Simulation summary

With GGA-PBEsol, we obtain for CdO (space group F-43m, cubic) a cell volume per atom of 16 Å³/atom. Measurements on CdO (Fm-3m) find a volume of 12.94 Å³/atom (diffraction).